First-principles data

* cinnabar-type cadmium(II) telluride, shear strain of +3.6% between the [11-20] and [0001] directions: HSE06 onset of strong absorption (10 per μm) 2.710 eV, reflectance at 589 nm 32.87 %, refractive index at 589 nm 3.666, extinction coefficient at 589 nm 0.273, refractive index at 193 nm 1.387, extinction coefficient at 193 nm 2.392 [lab value: unstrained CdTe (zincblende, F-43m): refractive index 2.6 (infrared)]
* HfZrMo4O16 (space group C2): r2SCAN onset of strong absorption (10 per μm) 3.698 eV, refractive index at 589 nm 2.418, extinction coefficient at 589 nm 0.000, refractive index at 193 nm 2.069
* cubic Ti4Co3IrSb4 (space group No. 215): HSE06 onset of strong absorption (10 per μm) 2.429 eV, reflectance at 589 nm 42.14 %, refractive index at 193 nm 2.043, extinction coefficient at 193 nm 2.073
* Pb2SnHf3O9 (space group Cmmm): HSE06 onset of strong absorption (10 per μm) 4.025 eV, reflectance at 589 nm 18.33 %, refractive index at 589 nm 2.498, extinction coefficient at 589 nm 0.000, refractive index at 193 nm 2.618, extinction coefficient at 193 nm 1.521
* tetragonal Ga5H9 (space group No. 107): LDA onset of strong absorption (10 per μm) 2.089 eV, reflectance at 589 nm 30.34 %, refractive index at 589 nm 3.373, extinction coefficient at 589 nm 0.496, refractive index at 193 nm 1.566, extinction coefficient at 193 nm 1.728
* rhombohedral elemental sulfur (space group No. 148), (11-20) biaxial strain, ε = -2.25%: r2SCAN+rVV10 onset of strong absorption (10 per μm) 3.067 eV, reflectance at 589 nm 22.90 %, refractive index at 589 nm 2.835, extinction coefficient at 589 nm 0.006, refractive index at 193 nm 1.472, extinction coefficient at 193 nm 1.302 [lab value: unstrained S (orthorhombic, Fddd): refractive index 2.04 (at 589 nm, anisotropic crystal)]
* rhombohedral CaBi2TiO6 (space group No. 146), at a pressure of 8 GPa: r2SCAN onset of strong absorption (10 per μm) 3.294 eV, reflectance at 589 nm 20.44 %, refractive index at 589 nm 2.651, extinction coefficient at 589 nm 0.000, refractive index at 193 nm 2.424, extinction coefficient at 193 nm 1.591
* MoO3-II (space group P21/m), +3% shear strain between [100] and [010]: r2SCAN+rVV10 onset of strong absorption (10 per μm) 3.375 eV, reflectance at 589 nm 20.51 %, refractive index at 589 nm 2.656, extinction coefficient at 589 nm 0.000, refractive index at 193 nm 1.604, extinction coefficient at 193 nm 1.304 [lab value: unstrained MoO3 (Pnma): refractive index 2.3]
* trigonal In6TeSe2S3 (space group No. 156): r2SCAN+D3(BJ) onset of strong absorption (10 per μm) 2.747 eV, reflectance at 589 nm 26.09 %, refractive index at 589 nm 3.080, extinction coefficient at 589 nm 0.150, refractive index at 193 nm 1.486, extinction coefficient at 193 nm 1.834
* tetragonal BiOBr (space group P4/nmm), -4.5% biaxial strain in the (001) plane: mTASK onset of strong absorption (10 per μm) 5.153 eV, reflectance at 589 nm 14.93 %, refractive index at 589 nm 2.259, extinction coefficient at 589 nm 0.000, refractive index at 193 nm 2.894, extinction coefficient at 193 nm 1.615 [lab value: BiOBr (layered BiOBr, P4/nmm): refractive index 2.2 (nanostructure, at 1550 nm, in the basal plane, spectral ellipsometry)]
* orthorhombic PbAl2HfO6 (space group No. 38): TASK onset of strong absorption (10 per μm) 5.783 eV, reflectance at 589 nm 10.89 %, refractive index at 589 nm 1.985, extinction coefficient at 589 nm 0.000, refractive index at 193 nm 2.431, extinction coefficient at 193 nm 0.716
* hexagonal scandium sesquioxide (Sc2O3) (space group No. 186), at a pressure of 12 GPa: mBEEF onset of strong absorption (10 per μm) 3.069 eV, reflectance at 589 nm 16.93 %, refractive index at 589 nm 2.398, extinction coefficient at 589 nm 0.000, refractive index at 193 nm 2.820, extinction coefficient at 193 nm 1.149 [lab value: Sc2O3 (cubic, Ia-3) at ambient pressure: refractive index 1.9943 (at 589 nm)]
* orthorhombic In4GaB2P7 (space group No. 44), (010) biaxial strain, ε = +2%: PBEsol onset of strong absorption (10 per μm) 1.927 eV, reflectance at 589 nm 40.42 %, refractive index at 589 nm 4.365, extinction coefficient at 589 nm 0.723, refractive index at 193 nm 1.200, extinction coefficient at 193 nm 2.536
* monoclinic Cd2MgWO6 (space group No. 14): DD-RSH-CAM onset of strong absorption (10 per μm) 5.153 eV, reflectance at 589 nm 13.42 %, refractive index at 589 nm 2.156, extinction coefficient at 589 nm 0.000, refractive index at 193 nm 1.929, extinction coefficient at 193 nm 1.758
* hexagonal strontium monoxide (SrO) (space group No. 194), (11-20) biaxial strain, ε = +1%: r2SCAN onset of strong absorption (10 per μm) 4.198 eV, reflectance at 589 nm 10.74 %, refractive index at 589 nm 1.975, extinction coefficient at 589 nm 0.000, refractive index at 193 nm 1.757, extinction coefficient at 193 nm 0.862 [lab value: unstrained SrO (Fm-3m): refractive index 1.87 (average index)]
* CsSrBi (space group P4/nmm), at 2 GPa: PBEsol onset of strong absorption (10 per μm) 1.775 eV, reflectance at 589 nm 36.17 %, refractive index at 589 nm 3.809, extinction coefficient at 589 nm 0.863, refractive index at 193 nm 0.878, extinction coefficient at 193 nm 1.140